Simulation summary

rhombohedral HoCuO2 in R-3m was studied in r2SCAN, where its V/N equals 15 Å^3/atom.
Within HSE06, hexagonal La3ZnGaS7 in P63 is found to have a calculated min. direct gap of 3.35 eV and a calculated E_gap with SO coupling of 3.12 eV.
Within r2SCAN, AcNiRu in Imma (remark: the magnetic order is undecided) is found to have a magnetization M of 0.1 μ_B/atom.
Within r2SCAN+rVV10, an orthorhombic KTcO4(010) slab in Pbcn is found to have an ionization energy of 7.9 eV.
tetragonal Ce3O in P4/nmm was studied in PBEsol, where its magnetization M equals 0.0 μ_B/atom.
hexagonal Cu3Sn in P63/mmc was studied in r2SCAN, where its modulus of rigidity (G) equals 44 GPa and its elastic modulus (E) equals 118 GPa. Measurements on Cu3Sn (Cmcm) find a Young's modulus of 134.2 GPa (nanoindentation). Measurements on Cu3Sn (Pmmn) find a shear modulus of 46.7 GPa (ultrasonic pulse-echo).
orthorhombic YPd2Si in Pnma was studied in PBEsol, where its V/N equals 17 Å^3/atom.
Na2Al2SnAs4 in P-421m was studied in r2SCAN+rVV10, where its modulus of rigidity (G) equals 29 GPa and its elastic modulus (E) equals 73 GPa.
PtZn3 in Pmmn was studied in r2SCAN, where its calculated bandgap energy equals 0.0 eV.
Within r2SCAN, Y2Hf3 in Cmcm is found to have a magnetization M of 0.0 μ_B/atom.
Within r2SCAN, the (0001) surface of Hf2Zr4Pb3C4 in P-6m2 is found to have a work function φ of 4.8 eV.
Within HSE06, triclinic Y11AgNb3ReO28 in P1 is found to have a calculated E_gap with SO coupling of 1.69 eV, a density of 5.69 g/cm^3 and a signed distance to the hull of all other phases (positive above) of 34 meV per atom.
Within HSE06, ZnZr(BO3)2 in R-3 is found to have a calculated bandgap energy of 6.0 eV.
Within r2SCAN+rVV10, orthorhombic Hf2O3Te in Pcca is found to have an incompressibility of 77 GPa.
CsKLiCuTe2 in P-4m2 was studied in HSE06+D3, where its calculated min. direct gap equals 1.94 eV, its calculated E_gap with SO coupling equals 1.70 eV, its density equals 4.90 g/cm^3 and its signed distance to the hull of all other phases (positive above) equals 23 meV per atom.
monoclinic Li22Be10O21 in C2 was studied in r2SCAN, where its E_form equals -2.3 eV/atom.
Within r2SCAN, hexagonal Zr2GaN in P63/mmc is found to have a density of 6.86 g/cm^3, a signed distance to the hull of all other phases (positive above) of 69 meV per atom, a cohesive energy of 6.02 eV/atom and a DOS(E_F) of 0.31 per eV per atom.
monoclinic Y7Cu16Sc8GaTe32 in Cm was studied in HSEsol, where its V/N equals 27 Å^3/atom.
Within r2SCAN, the (210) surface of Ca5Au2Pb4 in Pbam is found to have a specific surface energy of 0.7 J m-2.
tetragonal TiSn2O6 in P42/mnm was studied in HSE06, where its magnetization M equals 0.0 μ_B/atom.
Within HSE06 with spin-orbit coupling where it matters, at 300 K, cubic ordered Mg0.75Zn0.25O in Pm-3m is found to have an n-type DOS effective mass m_d* at the HSE06 level of 0.30 m_e.
Within r2SCAN, a cubic KBaAlMoO6(110) slab in F-43m is found to have an ionization energy of 6.0 eV.
Within r2SCAN, MnCoGe in Pnma is found to have an E_form of -0.2 eV/atom.
Within r2SCAN, MnAl2B in Pmmn is found to have a density of 4.14 g/cm^3, a signed distance to the hull of all other phases (positive above) of 44 meV per atom, a cohesive energy of 4.36 eV/atom and a DOS(E_F) of 0.36 per eV per atom.